First-principles data

orthorhombic P2O3 (space group Fdd2) by r²SCAN -> mean atomic volume 17.3 Å3/atom; vs experiment: P2O3 (P21/m): volume 16.60 Å³/atom (diffraction)
tetragonal ordered ZnSe0.5Te0.5 (space group P-4m2) by PET-OMAD-S (machine-learned potential) -> mean atomic volume 25.1 Å3/atom
tetragonal Fe3CoPt2 (space group P4/mmm) by MACE-MPA-0 (machine-learned potential) -> mean atomic volume 13.3 Å3/atom
cubic Ba2InSbO6 (space group Fm-3m) by OFR2 -> mean atomic volume 14.2 Å3/atom
orthorhombic WIn2SbO8 (space group Cmmm) by vdW-DF-C09 -> mean atomic volume 12.8 Å3/atom
CuAgB2S4 (space group I-4) by PBEsol+U -> mean atomic volume 14.8 Å3/atom
tetragonal NdInOSe2 (space group P4/nmm), at 3 GPa by PET-OMat-S (machine-learned potential) -> mean atomic volume 21.9 Å3/atom
hexagonal MgScAu2 (space group P63/mmc) by r²SCAN -> mean atomic volume 19.2 Å3/atom
orthorhombic ordered Cd0.5Zn0.5Te (space group Pmm2) by r2SCAN+rVV10 -> mean atomic volume 31.2 Å3/atom
BaAu2Sn2 (space group I4/mmm) by r2SCAN+SOC -> mean atomic volume 26.3 Å3/atom; vs experiment: BaAu2Sn2 (P4/nmm): volume 25.76 Å³/atom (273 K, diffraction)
tetragonal TiSiO4 (space group I-4), -1% biaxial strain in the (001) plane by rigid-ion Morse (force field) -> mean atomic volume 19.9 Å3/atom
orthorhombic Ga6AlAsSb6 (space group Imm2), -1% uniaxial strain along [100] by PET-OMAD-S (machine-learned potential) -> mean atomic volume 27.5 Å3/atom
tetragonal Mg3Y2Mn (space group P4/mmm) by GGA-PBEsol -> mean atomic volume 23.4 Å3/atom
trigonal TiPt3S6Te2 (space group P3m1) by r2SCAN+D3(BJ) -> mean atomic volume 20.4 Å3/atom
tetragonal Ta2Hf5 (space group I4/mmm) by vdW-DF -> mean atomic volume 21.8 Å3/atom
orthorhombic BeSiN2 (space group Pna21) by SevenNet-0 (machine-learned potential) -> mean atomic volume 8.5 Å3/atom; vs experiment: volume 8.36 Å³/atom (diffraction)